First-principles data

## ordered GaP0.5As0.25Sb0.25 [#82], +0.8% biaxial strain parallel to (110)
PBEsol results
strain perpendicular to the (110) plane: -0.433 %

## NaMnP [#129], -1% biaxial strain parallel to (100)
PBEsol results
net magnetic moment μ: 0.4 μB per atom

## TiZrNTe2, sheet, under an in-plane biaxial strain of -0.75%
MACE-MPA-0 (machine-learned potential) results
strain energy per atom: 1.046 meV per atom
average in-plane stress (tensile positive): -1.094 N/m

## face-centered cubic ruthenium metal
PBE results
mean atomic volume: 14 Å³/atom
experiment: Ru (P63/mmc): volume = 13.55 Å³/atom (diffraction)

## Ag2ZnSiH8 [#156]
AM05 results
remark: doubtful: it includes the strain energy of another functional's geometry
formation enthalpy: 0.4 eV/atom

## ordered W0.5Mo0.5N [#156], +2% biaxial strain parallel to (0001)
PBE results
a-axis lattice constant: 5.847 Å
unit-cell parameter c: 5.650 Å
mass per unit volume: 12.22 g/cm^3
mean NN distance: 2.170 Å
shortest N nearest-neighbour distance: 2.151 Å
d_max from N to its first coordination shell: 2.251 Å

## SrNi2Ge2 [I4/mmm], at 9 GPa
PBE results
mean density of states in a window of roughly ±0.2 eV centred on E_F: 0.656 states/eV per atom

## 10H-ZnS [P63mc], +0.8% biaxial strain in the (0001) plane
r²SCAN results
harmonic mean of the directional hole effective masses: 0.441 m0
strain energy per atom: 1.130 meV per atom
average in-plane normal stress (+ tensile, − compressive): 1.321 GPa
experiment: unstrained ZnS (phase not stated): hole mass = 0.58 m_e

## In4Ga2Sb3As3 [#115]
PBE results
computed energy gap: 0.0 eV

## V3Co2NiSi3 [#156], uniaxially strained by -0.8% along [1-100]
MACE-MPA-0 (machine-learned potential) results
strain energy per atom: 0.354 meV per atom
longitudinal stress in uniaxial tension (+) or compression (−): -1.047 GPa

## ZrPdSi2 [#26]
PW91 results
mean density of states in a window of roughly ±0.2 eV centred on E_F: 0.530 states/eV per atom

## altaite (lead(II) telluride)
revPBE+U results
computed min. direct gap: 0.733 eV
experiment: smallest direct gap = 0.32 eV (rocksalt, 300 K)